DFT results

At the PBE level, Ti2Ta6O11 (titanium tantalum oxide) [P-3m1, #164] shows a mean atomic volume of 12 A^3/atom.
According to r2SCAN+rVV10, LiPb2O2Cl [Cm] has a mean atomic volume of 21 A^3/atom.
At the r2SCAN level, BiBr3La2O3 [Cmme, #67] shows a mean atomic volume of 22 A^3/atom.
At the r2SCAN+D4 level, Cl9P [Imm2, #44] shows a mean atomic volume of 28 A^3/atom.
According to r2SCAN+rVV10, Li2Ba3Cd2S6 (lithium barium cadmium sulfide) [P-3m1, #164] has a mean atomic volume of 26 A^3/atom.
According to r2SCAN+U, Cs2AgNiF6 (cesium silver nickel fluoride) [C2/m, #12] has a mean atomic volume of 17 A^3/atom.
According to r2SCAN+U, orthorhombic CoLa2O4 has a mean atomic volume of 14 A^3/atom. When CoLa2O4 (Cmce) is measured, the volume is 13.50 Å³/atom (diffraction).
At the r2SCAN+U level, rhombohedral cobalt hexafluorozirconate shows a mean atomic volume of 15 A^3/atom. When it is measured, the volume is 15.07 Å³/atom (diffraction).
At the r2SCAN level, NiCoTe2 (nickel cobalt telluride) [P-3m1, #164] (no spin) shows a mean atomic volume of 18 A^3/atom.
According to r2SCAN, NpCoP (neptunium cobalt phosphide) [P-6m2, #187] has a mean atomic volume of 17 A^3/atom.
According to r2SCAN+U, FeCrVO7 (iron chromium vanadium oxide) [P6_3, #173] has a mean atomic volume of 16 A^3/atom.
At the r2SCAN level, platinum (Pt) [Fm-3m, #225] (no spin) shows a mean atomic volume of 15 A^3/atom. In the lab, Pt (Fm-3m) shows a volume of 15.09 Å³/atom (diffraction).